Calculated properties

Sn<sub>4</sub>BaTe<sub>5</sub> [R-3m]; r²SCAN+rVV10; cell volume per atom 34.0 Å³/atom
CsCrBr3 [C2/c]; r²SCAN+rVV10 (remark: or more); electron effective mass in the heaviest direction 50 m0
CaI<sub>2</sub> (calcium iodide) [P-3m1]; r²SCAN+rVV10; highest zone-centre vibrational wavenumber excluding the longitudinal-optical (LO) shift 208 cm^-1; scattering efficiency S of the strongest band at Raman shifts from 120 to 400 cm⁻¹ 0.0 10⁻⁹ per cm and steradian; total Raman dS/dΩ (non-LO modes, 120–400 cm⁻¹) 0.0 10⁻⁹ per cm and steradian
SnAuHf [P6<sub>3</sub>mc]; r²SCAN; formation energy from the elements -0.31 eV/atom
cubic antiperovskite Ca3GeO [Pm-3m]; r²SCAN; cell volume per atom 20.8 Å³/atom; vs observed: volume 21.14 Å³/atom (diffraction)
RbGeCl<sub>3</sub> (rubidium germanium chloride) [R3m]; at 0 K, r²SCAN; largest linear electro-optic coefficient at constant strain 24.45 pm/V; clamped (n³r)_max 154.4 pm/V; max. n³r^S/ε (ε parallel to the field) 12.95 pm/V
Ni<sub>4</sub>ScB [P6/mmm]; r²SCAN, for the best-conducting or the mean polarisation; first plasmon energy E<sub>p</sub> (best-conducting or mean polarisation) 14.52 eV
BeLi<sub>2</sub>O<sub>2</sub> [P-3m1], gap: HSE06, wavelength: 589, thickness: 500; r²SCAN+rVV10 with independent particles and HSE06's gap, at long wavelengths; long-wavelength refractive index (IPA) 1.74; static birefringence Δn (IPA) 0.027
Co<sub>2</sub>Y<sub>3</sub>Ca [P3m1]; r²SCAN; cell volume per atom 28.3 Å³/atom
AgLi<sub>4</sub>H<sub>3</sub> [I4mm]; vdW-DF3-opt2; cell volume per atom 10.2 Å³/atom
GeSiS4 [I-4]; r²SCAN; computed smallest direct band-gap energy E<sub>g</sub>,dir 3.00 eV
NaAuBi [F-43m]; GGA-PBEsol; λ<sub>ep</sub>⟨(ħω)²⟩ 33 meV²; ω<sub>ln</sub> 7.8 meV
AuAgS [C2/m]; r²SCAN, of the electrons alone, at long wavelengths; refractive index 3.019; optical anisotropy Δn 0.075
TiO2(B) [C2/m]; HSE; computed smallest direct band-gap energy E<sub>g</sub>,dir 4.55 eV; vs observed: TiO2 (anatase, I41/amd): smallest direct gap 3.5 eV
Zr<sub>5</sub>CSb<sub>3</sub> [P6<sub>3</sub>/mcm]; PBEsol, Reuss's bound at 300 K; Reuss lower bound on the bulk modulus at T = 300 K from GGA-PBEsol 122 GPa
ilmenite SnTiO<sub>3</sub>; an independent-particle absorption spectrum (r²SCAN, shifted to HSE06's gap) (remark: by direct transitions alone, 0.50 eV above the indirect gap); E(α = 1 μm⁻¹) 2.68 eV
Tl<sub>5</sub>Te<sub>2</sub>Br [I4/mcm]; r²SCAN; total magnetic moment per atom 0.00 μB/atom
Rb<sub>3</sub>Nb<sub>3</sub>O<sub>12</sub>B<sub>2</sub> [P31m]; r²SCAN (remark: with a line 91% as strong at 321 cm⁻¹); phonon frequency ω of the strongest Raman-active mode with 120 < ω < 400 cm⁻¹ 216 cm^-1
PdSeO<sub>3</sub> (palladium selenite) [P2<sub>1</sub>/m]; derived from perturbation theory for the dielectric response (r²SCAN); in-plane birefringence 0.144
InLi<sub>2</sub>SbS<sub>4</sub> [P2/c]; r²SCAN; formation energy from the elements -0.89 eV/atom
rhombohedral SbI3 [R-3]; rev-vdW-DF2; cell volume per atom 41.1 Å³/atom; vs observed: volume 42.20 Å³/atom (diffraction)
MoZnN<sub>2</sub> [P6<sub>3</sub>mc]; r²SCAN; theoretical density 7.50 g cm⁻³; ΔE vs. competing phases 17 meV per atom
MgYS<sub>2</sub> [R-3m]; r²SCAN+rVV10; cell volume per atom 19.3 Å³/atom
NaMgF<sub>3</sub> (sodium magnesium fluoride) [R3c]; r²SCAN; theoretical density 3.05 g cm⁻³; ΔE vs. competing phases 11 meV per atom; energy of cohesion 4.59 eV/atom; vs observed: NaMgF3 (neighborite, perovskite type, Pcmn, Pnma): density 3.058 g/cm³ (X-ray density)
PtAuPbBi [P3m1]; r²SCAN; cell volume per atom 24.2 Å³/atom
CaRh2P2 [I4/mmm], compare: structure; LDA; computed LDA band gap 0.00 eV
Cs<sub>4</sub>Te [Pm-3m]; r²SCAN+rVV10; formation energy from the elements -0.62 eV/atom
Ti2BC [P-3m1]; r²SCAN, fully quasi-harmonic; direction-averaged CLTE at 300 K (full QHA with r2SCAN) 5.0 ×10⁻⁶ K⁻¹
NiCoTbSi<sub>6</sub> [Cmcm]; r²SCAN; cell volume per atom 15.2 Å³/atom
BiSF [P2<sub>1</sub>2<sub>1</sub>2<sub>1</sub>]; r²SCAN+rVV10; cell volume per atom 19.1 Å³/atom
PdLaNaO<sub>3</sub> [C2/m]; HSE; computed smallest direct band-gap energy E<sub>g</sub>,dir 2.54 eV; theoretical density 6.13 g cm⁻³; ΔE vs. competing phases 34 meV per atom
PbICl (lead chloride iodide) [P-62m]; HSE; computed smallest direct band-gap energy E<sub>g</sub>,dir 3.10 eV